r2SCANh gives In6Al3GaP10 [Pm] (-3% biaxial strain in the (100) plane) a theoretical energy gap of 1.82 eV.

DFT-LDA predicts that PtZrSe₂Te₂ [Cm] has a theoretical energy gap of 0.00 eV.

HSE06 hybrid DFT predicts that Bi₂Ag₂Ca₂Se₃S₃ [Pm] (lattice parameters set to Sr₂Ag₂Bi₂Se₃S₃ values) has a theoretical energy gap of 1.62 eV.

HSE06+D3 predicts that PTeF₃ [Pmn2₁] (P = 8 GPa) has a theoretical energy gap of 2.94 eV.

HSE06 hybrid DFT gives Cu₂BaO₃ [Cmmm] (+1% (001) biaxial strain, out-of-plane dimension fixed) a theoretical energy gap of 0.00 eV.

r2SCAN50 gives In3GaAs4 [Amm2] a theoretical energy gap of 2.98 eV. Experimentally, In3GaAs4 (alloy, F-43m) has a band gap of 0.57 eV (13 K, photoluminescence).

DFT (PBEsol) predicts that MgUSr₂O₆ [Fm-3m] has a theoretical energy gap of 2.22 eV.

B3LYP gives Sn₃Hf₂S₄Se₆ [P3m1] ((0001)-plane biaxial strain: -0.75%) a theoretical energy gap of 1.48 eV.